chalcostibite CuSbS2
functional: DFT (r2SCAN)
unit-cell parameter a: 6.083 Å
unit cell dimension b: 3.792 Å
lattice parameter c: 14.56 Å
ρ_calc: 4.933 g/cm^3
⟨dNN⟩: 2.328 Å
min. Cu–1NN distance: 2.283 Å
experiment: a = 6.018, b = 3.796, c = 14.495 Å (diffraction, on the paper's own axes), density = 4.98 g/cm³ (orthorhombic)

NaS [C2/m]
functional: hybrid DFT (HSE06)
unit-cell parameter a: 5.834 Å
unit cell dimension b: 5.655 Å
lattice parameter c: 5.638 Å
ρ_calc: 2.156 g/cm^3
⟨dNN⟩: 2.481 Å
conventional unit cell angle β: 114.2 degrees
experiment: NaS (α, Na2O2 type, P-62m): density = 2.01 g/cm³

WNi3In2 [P4/mmm]
functional: DFT (r2SCAN)
unit-cell parameter a: 2.887 Å
lattice parameter c: 10.32 Å
ρ_calc: 11.37 g/cm^3
⟨dNN⟩: 2.652 Å

Zn7S2Te5 [R3m]
functional: DFT (r2SCAN)
unit-cell parameter a: 4.189 Å
lattice parameter c: 71.66 Å
ρ_calc: 5.306 g/cm^3
⟨dNN⟩: 2.510 Å

IrIn [Pm-3m]
functional: DFT (r2SCAN)
unit-cell parameter a: 3.225 Å
ρ_calc: 15.21 g/cm^3
⟨dNN⟩: 2.793 Å
average distance between Ir and its 8 nearest neighbours: 2.793 Å

Ag2HgGeSe2Te2 [Fmm2], +3% uniaxial strain along [100]
functional: DFT (r2SCAN)
unit-cell parameter a: 8.900 Å
unit cell dimension b: 8.870 Å
lattice parameter c: 12.03 Å
ρ_calc: 6.312 g/cm^3
⟨dNN⟩: 2.561 Å
min. Se–1NN distance: 2.398 Å

GeAs [C2/m]
functional: r2SCAN+D3(BJ)
unit-cell parameter a: 6.530 Å
unit cell dimension b: 3.770 Å
lattice parameter c: 8.084 Å
ρ_calc: 5.113 g/cm^3
⟨dNN⟩: 2.440 Å
average distance between Ge and its 4 nearest neighbours: 2.442 Å
experiment: GeAs (tetragonal high-pressure phase (distorted NaCl), quenched, I4mm): density = 6.1 g/cm³ (X-ray density)

CsKAgSb [P21/m], -1.2% biaxial strain in the (001) plane
functional: hybrid DFT (HSE06)
unit-cell parameter a: 6.520 Å
unit cell dimension b: 6.414 Å
lattice parameter c: 7.644 Å
ρ_calc: 4.342 g/cm^3
⟨dNN⟩: 3.217 Å
min. Cs–1NN distance: 3.814 Å

HfS2 [R-3m], at 0.5 GPa
functional: HSE06+D3
unit-cell parameter a: 3.610 Å
lattice parameter c: 18.09 Å
ρ_calc: 5.920 g/cm^3
⟨dNN⟩: 2.529 Å
min. Hf–1NN distance: 2.529 Å
distance from Hf to its farthest first-shell neighbor: 2.529 Å
experiment: HfS2 (hexagonal, P-3m1) at ambient pressure: density = 6.03 g/cm³ (theoretical density)

TiCo2Al3 [P4/mmm]
functional: DFT (r2SCAN)
unit-cell parameter a: 2.809 Å
lattice parameter c: 9.748 Å
ρ_calc: 5.327 g/cm^3
⟨dNN⟩: 2.508 Å
average distance between Co and its 8 nearest neighbours: 2.448 Å

Ag3Al5 [Amm2]
functional: DFT (r2SCAN)
unit-cell parameter a: 2.987 Å
unit cell dimension b: 7.950 Å
lattice parameter c: 11.06 Å
ρ_calc: 5.799 g/cm^3
⟨dNN⟩: 2.725 Å

ordered In0.5Al0.5MoO4 [P-3m1]
functional: DFT (r2SCAN)
unit-cell parameter a: 5.574 Å
lattice parameter c: 7.211 Å
ρ_calc: 3.952 g/cm^3
⟨dNN⟩: 1.864 Å
min. O–1NN distance: 1.723 Å
distance from O to its farthest first-shell neighbor: 1.888 Å

ordered Zr0.5Ti1.5N [Imma], at 4 GPa
functional: DFT (r2SCAN)
unit-cell parameter a: 6.158 Å
unit cell dimension b: 6.951 Å
lattice parameter c: 7.295 Å
ρ_calc: 5.591 g/cm^3
⟨dNN⟩: 2.090 Å
min. Zr–1NN distance: 2.174 Å

Sc2S3 [R-3c]
functional: DFT (r2SCAN)
unit-cell parameter a: 6.460 Å
lattice parameter c: 17.64 Å
ρ_calc: 2.909 g/cm^3
⟨dNN⟩: 2.558 Å
experiment: Sc2S3 (orthorhombic, Fddd): density = 2.91 g/cm³ (298 K)

LiPr2O3H [Immm]
functional: DFT-PBEsol
unit-cell parameter a: 3.425 Å
unit cell dimension b: 3.662 Å
lattice parameter c: 12.39 Å
ρ_calc: 7.219 g/cm^3
⟨dNN⟩: 2.035 Å
experiment: a = 3.51, b = 3.707, c = 12.727 Å (298 K, neutron powder diffraction, on the paper's own axes)

InGa3NP2As [Pmm2], -3% biaxial strain in the (001) plane
functional: DFT (r2SCAN)
unit-cell parameter a: 3.715 Å
unit cell dimension b: 7.364 Å
lattice parameter c: 5.518 Å
ρ_calc: 5.223 g/cm^3
⟨dNN⟩: 2.172 Å
min. Ga–1NN distance: 1.962 Å